{"compound": "YSc3O6", "space_group": "C2/c", "method": "PBE", "volume [Å³ per atom]": 13.9}
{"compound": "ZnBe2MoN4", "space_group": "P21", "method": "r²SCAN", "density [g/cm³]": 4.98, "cohesive energy [eV/atom]": 4.93}
{"compound": "SbSeBr", "space_group": "Pnma", "method": "HSE06 with spin-orbit coupling", "excess of the least direct gap over the band gap by HSE06 with spin-orbit coupling [eV]": 0.18, "narrowing of HSE06's band gap by spin-orbit coupling [eV]": 0.16}
{"compound": "perovskite BiRhO3", "method": "HSE06", "theoretical least direct gap [eV]": 1.99, "theoretical band gap with spin-orbit coupling [eV]": 1.67, "measured": "band gap = 1.3 eV (powder, diffuse reflectance)"}
{"compound": "FeCl3", "space_group": "Fddd", "method": "r²SCAN+U", "density [g/cm³]": 2.79, "energy above competing phases [meV/atom]": -77, "measured": "FeCl3 (R-3): density = 2.898 g/cm³ (298 K)"}
{"compound": "Mn7Rh3", "space_group": "Amm2", "method": "r²SCAN", "density [g/cm³]": 8.22, "energy above competing phases [meV/atom]": -4, "cohesive energy [eV/atom]": 4.26, "states at Fermi level [per eV per atom]": 0.33}
{"compound": "CsScMo2O8", "space_group": "P-3m1", "method": "r²SCAN", "magnetic moment [μB per atom]": 0.00}
{"compound": "K2LaNpO6", "space_group": "Fm-3m", "method": "r²SCAN", "formation energy [eV per atom]": -2.82}
{"compound": "PbCuO2", "space_group": "Imma", "method": "HSE06", "magnetic moment [μB per atom]": 0.00}
{"compound": "Gd2BeO4", "space_group": "Cmc21", "method": "r²SCAN", "density [g/cm³]": 7.41, "energy above competing phases [meV/atom]": 132, "cohesive energy [eV/atom]": 6.69}
{"compound": "Cs3Sc2Sb3", "space_group": "P-62m", "method": "r²SCAN", "density [g/cm³]": 3.73, "energy above competing phases [meV/atom]": 293, "cohesive energy [eV/atom]": 2.79}
{"compound": "SrSiN2", "space_group": "P21/c", "method": "PBE", "volume [Å³ per atom]": 14.1, "measured": "volume = 13.81 Å³/atom (diffraction)"}
{"compound": "TlLaF6", "space_group": "P21/m", "method": "HSE06", "theoretical least direct gap [eV]": 5.00}
{"compound": "ZrNbB4", "space_group": "Immm", "method": "r²SCAN", "magnetic moment [μB per atom]": 0.00}
{"compound": "sphene (CaTiSiO5)", "space_group": "C2/c", "method": "G₀W₀@r²SCAN, before the exciton", "theoretical band gap by G0W0, before the exciton [eV]": 5.35}
{"compound": "Nb4FeGe", "space_group": "P4/mcc", "method": "r²SCAN", "formation energy [eV per atom]": -0.17}